Simulation summary

formula, space group, system, functional, remark, result, expt.
tetragonal LaYSc2O6, "I-42m, #121", +1.5% biaxial strain parallel to (110), MACE-MPA-0 (machine-learned potential), -, volume 13 Å³/atom, -
tetragonal Ni3Al2, "P4/mmm, #123", -, GGA-PBE, -, net magnetic moment 0.0 μB/atom, -
trigonal ordered In0.5Al0.5P0.5As0.5, "P3m1, #156", -, SCAN, -, calculated band gap 1.3 eV, -
tetragonal ordered Rb0.5K0.5Cl, "P4/mmm, #123", -, GGA-PBE, -, volume 35 Å³/atom, -
Nb2GaC MAX phase, -, -, rVV10, -, formation energy -0.5 eV/atom, -
SrPbZr2O6, P4/mmm, -, r²SCAN, -, volume 14 Å³/atom, -
InS, -, sheet, PBE0@PBE, -, calculated smallest direct gap 3.767 eV, -
hexagonal CdBi5, "P-62m, #189", under 6 GPa pressure, GGA-PBEsol, -, volume 27 Å³/atom, -
hexagonal TaWN2, "P-6m2, #187", -2.25% biaxial strain parallel to (10-10), GGA-PBEsol, -, "density of states within about 0.2 eV of the Fermi level 0.402 states/eV per atom; mean Fermi velocity 5.658 10⁵ m/s; energy relative to the unstrained cell 27.79 meV/atom; mean in-plane stress, positive in tension -19.50 GPa", -
InI3, -, sheet, GGA-PBEsol, -, calculated smallest direct gap 1.970 eV, -
Hf5CN4, C2/m, -, PET-MAD-S 1.6 (machine-learned potential), -, shear modulus (Hill average) 146.1 GPa; Young's modulus (Hill average) 360.0 GPa; Poisson's ratio (Hill average) 0.232; longitudinal speed of sound in a polycrystal 5.572 km/s; transverse speed of sound in a polycrystal 3.291 km/s; elastic Debye temperature 476.4 K, -
Cu4In3GaO8, P2/m, -, r²SCAN, doubtful, hole mass (harmonic mean over directions) 2.854 m_e, -
trigonal ordered Sc0.5Al0.5N, "P3m1, #156", -, GGA-PBE, doubtful, hole mass (harmonic mean over directions) 5.608 m_e, -
trigonal Cd3Se2Te, "P3m1, #156", -, HSE06@PBE, -, calculated smallest direct gap 0.843 eV, -
RuIrSi4, P4/mmm, -1% biaxial strain in the (110) plane, PET-OMat-S (machine-learned potential), doubtful: it relaxed to a cell whose proportions differ from the given one's by over 8%, "energy relative to the unstrained cell 1.368 meV/atom; mean in-plane stress, positive in tension -1.401 GPa", -
tetragonal RuNiAl2, "P4/mmm, #123", +1% biaxial strain parallel to (001), PET-OMat-S (machine-learned potential), -, volume 13 Å³/atom, -
rhombohedral Ti3Nb2N5, "R-3m, #166", +1.6% biaxial strain parallel to (10-10), GGA-PBEsol, -, strain normal to the (10-10) plane -1.197 %, -
rhombohedral Li8VO6, "R-3, #148", +2% biaxial strain parallel to (0001), SCAN, -, largest spin moment on one atom 1.025 μB, -
Rb2SbBr6, Fm-3m, -, MACE-MPA-0 (machine-learned potential), -, volume 38 Å³/atom, Rb2SbBr6 (I41/amd): volume = 34.54 Å³/atom (diffraction)
tetragonal YGaN2, "I41/amd, #141", -, LAK, -, mean electron effective mass 0.45 m_e, -
tetragonal Li3Cl2F, "I4/mmm, #139", -, SevenNet-0+D3(BJ) (machine-learned potential), -, volume 14 Å³/atom, -
AlInGa2Sb4, Pm, -0.8% biaxial strain in the (001) plane, GGA-PBE, "doubtful: the k-mesh, or the interpolation on it, may be too coarse", lattice constant c 9.010 Å; density 5.099 g/cm³; mean distance to the nearest neighbour 2.705 Å; shortest distance from In to its first shell of neighbours 2.822 Å; longest distance from In to its first shell of neighbours 2.847 Å; strain normal to the (001) plane 0.484 %, -
B2 RuGa, "Pm-3m, #221", -, LDA, -, density of states within about 0.2 eV of the Fermi level 0.880 states/eV per atom; mean Fermi velocity 4.856 10⁵ m/s, -
trigonal ordered ZnS0.5Se0.5, "P3m1, #156", -, GGA-PBE, -, static dielectric constant 10, -